How well do first-principles methods describe Nb3Au2 (I4/mmm)?

### Lattice constant a
| source | value | notes |
|---|---|---|
| r2SCAN | 3.401 Å | calculated |
| PBEsol | 3.371 Å | calculated |
| measured | 3.38 Å | diffraction |

### Volume
| source | value | notes |
|---|---|---|
| r2SCAN+rVV10 | 17.5 Å³/atom | calculated |
| PBEsol | 17.25 Å³/atom | calculated |
| SOGGA | 17.04 Å³/atom | calculated |
| MS-B86bl | 17.44 Å³/atom | calculated |
| BLYP | 18.8 Å³/atom | calculated |
| HISS+SOC | 17.4 Å³/atom | calculated |
| r2SCAN-L | 17.92 Å³/atom | calculated |
| PBE | 17.93 Å³/atom | calculated |
| r2SCAN+SOC | 17.63 Å³/atom | calculated |
| r2SCAN | 17.69 Å³/atom | calculated |
| LDA | 17.08 Å³/atom | calculated |
| PET-OMat-S (machine-learned potential) | 18.03 Å³/atom | calculated |
| OFR2 | 17.35 Å³/atom | calculated |
| HSE06 | 17.53 Å³/atom | calculated |
| measured | 17.34 Å³/atom | diffraction |

### Lattice constant c
| source | value | notes |
|---|---|---|
| PBEsol | 15.15 Å | calculated |
| r2SCAN | 15.29 Å | calculated |
| measured | 15.18 Å | diffraction |